First-principles data

NaNpMoO6 (sodium neptunium molybdenum oxide) (P-31c, no. 163); HSE06; computed band gap: 1.86 eV
Sr2TeF2 (I4/mmm, no. 139); HSE06; computed band gap: 3.12 eV
C30H34N8O8 (P-1, no. 2); HSE06; computed band gap: 3.52 eV
Bi2ZnMnO6 (bismuth zinc manganese oxide) (R3, no. 146); r2SCAN+U; computed band gap: 1.67 eV
GeVSe4 (P2/m, no. 10); HSE06; computed band gap: 0.00 eV
InW4Se8 (F-43m); HSE06; computed band gap: 0.91 eV
Ca2PuI6 (calcium plutonium iodide) (C2/m, no. 12); HSE06; computed band gap: 1.02 eV
MgRh2Ge2 (magnesium rhodium germanide) (I4/mmm, no. 139); HSE06; computed band gap: 0.00 eV
GaCr2Se4 (Fd-3m); r2SCAN; computed band gap: 0.00 eV
Y-Mg-Pt compound YMg2Pt9 (R-3m, no. 166); r2SCAN; computed band gap: 0.00 eV
RbTl2In3F12 (rubidium thallium indium fluoride) (R-3m, no. 166); HSE06; computed band gap: 5.19 eV
SrZrSi2O7 (P2_1/c, no. 14); HSE06; computed band gap: 6.73 eV
AlVMoO6 (aluminum vanadium molybdenum oxide) (P4_2nm, no. 102); HSE06; computed band gap: 1.75 eV
KNaAs2O6 (C2/c, no. 15); HSE06; computed band gap: 4.97 eV
Li2AgNpS4 (lithium silver neptunium sulfide) (P2/m, no. 10); HSE06; computed band gap: 0.00 eV
KV4O8 (potassium vanadium oxide) (C2/m, no. 12); HSE06; computed band gap: 1.33 eV
NaLiTi3O7 (sodium lithium titanium oxide) (Fmmm, no. 69); r2SCAN; computed band gap: 3.14 eV
Pd8Ga2Te (palladium gallium telluride) (C2/m, no. 12); r2SCAN; computed band gap: 0.00 eV
LaYZr2O7 (lanthanum yttrium zirconium oxide) (Imma, no. 74); HSE06; computed band gap: 4.98 eV
U-Ir-Al compound UIrAl (P-62m, no. 189); r2SCAN; computed band gap: 0.00 eV
Rb4Nd3ErO8 (rubidium neodymium erbium oxide) (R-3m, no. 166); r2SCAN (remark: 4f levels left out); computed band gap: 3.82 eV
RbLi3U4S12 (rubidium lithium uranium sulfide) (Im-3, no. 204); HSE06; computed band gap: 2.21 eV
NiAs-type MnSe (P63/mmc); HSE06; computed band gap: 2.11 eV [experimental value: MnSe (NaCl type, Fm-3m): band gap 2.5 eV]
Li3BiMnO6 (C2); HSE06; computed band gap: 3.60 eV
RbCaI3 (rubidium calcium iodide) (Cmcm, no. 63); HSE06; computed band gap: 4.63 eV
Rb2PtNp3O12 (rubidium platinum neptunium oxide) (R-3m, no. 166); HSE06; computed band gap: 2.57 eV
Mg-Zn-Bi compound Mg14ZnBi (P-6m2, no. 187); r2SCAN; computed band gap: 0.00 eV
Ca3BiP (calcium bismuth phosphide) (P2/m, no. 10); HSE06; computed band gap: 0.11 eV
NaLiIrF6 (sodium lithium iridium fluoride) (P-31c, no. 163); HSE06; computed band gap: 2.11 eV
Ba4Am3O10 (barium americium oxide) (I4/mmm, no. 139); HSE06; computed band gap: 0.05 eV
type-II clathrate Na3Si17; HSE06; computed band gap: 0.00 eV [experimental value: band gap 0 eV (metallic, no gap)]
Ca3GaN3 (Cmcm); HSE06; computed band gap: 1.34 eV